Simulation summary

With GFN1-xTB (tight binding), we obtain for rutile titanium(IV) oxide in P4_2/mnm, no. 136 (+1.5% equibiaxial strain in (001)) a cell volume per atom of 9.5 A^3/atom. When unstrained TiO2 (P42/mnm) is measured, the volume is 10.41 Å³/atom (diffraction).